Calculated properties

We ran PBE on Li$_{8}$Te$_{3}$O [Pm$\bar{3}$m] and found that its computed band gap is 1.5 eV.

We ran LDA on CaMg2N2 [P-3m1] (-1.6% biaxial strain in the (0001) plane) and found that its computed band gap is 2.4 eV. Experiment gives unstrained CaMg2N2 (trigonal P-3m1) a band gap of 3.2 eV (powder, 300 K, diffuse reflectance).

When GaAl$_{2}$N$_{3}$ [I4/mmm] (+1% uniaxial strain along [100]) is calculated with PBE, the m$_{e}$* is 0.45 m_0.

We ran PET-OMat-S (machine-learned potential) on face-centered cubic iridium (+2.25% shear strain between [001] and [110]) and found that its E$_{strain}$ is 5.779 meV atom⁻¹ and its shear component of the stress tensor is 5.677 GPa.

We ran PBEsol on zincblende cadmium telluride and found that its bulk elastic modulus is 41 GPa. In the lab, it shows a bulk modulus of 42.5 GPa (zincblende, ultrasonic).

We ran r²SCAN on RuCuAl$_{2}$ [P4/mmm] and found that its elastic-constant Debye temperature T$_{D}$ is 527.1 K.

We ran PBE on α-magnesium (-1.5% biaxial strain in the (0001) plane) and found that its ab-plane ρ × λ is 10.00 10⁻¹⁶ Ω m², its (ρλ)_c is 8.540 10⁻¹⁶ Ω m², its E$_{strain}$ is 0.835 meV atom⁻¹ and its average in-plane normal stress (+ tensile, − compressive) is -0.448 GPa.

We ran LDA on CdMgSe$_{2}$ [P3m1] and found that its V/N is 26 Å^3/atom.

We ran PBE on Si$_{2}$GeSn [Fmm2] (-1.5% uniaxial strain along [010]) and found that its E$_{strain}$ is 1.304 meV atom⁻¹ and its σ$_{uniaxial}$ (tensile > 0) is -1.065 GPa.

When Ga$_{2}$AlP$_{3}$ [I$\bar{4}$m2] is calculated with PBEsol, the lowest q = 0 optical phonon frequency ν$_{opt}$ (minus sign if imaginary) is 95.57 cm^-1, the direction-averaged lattice contribution to the thermal conductivity at 300 K is 45.11 W/m·K, the κ$_{L}$ (⊥ c, 300 K) is 49.26 W/m·K and the isotopically pure lattice thermal conductivity κ$_{pure}$ at 300 K, averaged over x, y and z is 46.31 W/m·K.

When antifluorite sodium selenide (at 1 GPa) is calculated with mBJ (remark: doubtful), the hole effective mass (harmonic mean over directions) is 1.465 m_0.

When half-Heusler yttrium platinum antimonide is calculated with LDA, the V/N is 23 Å^3/atom. Experiment gives YPtSb (F-43m) a volume of 23.05 Å³/atom (diffraction).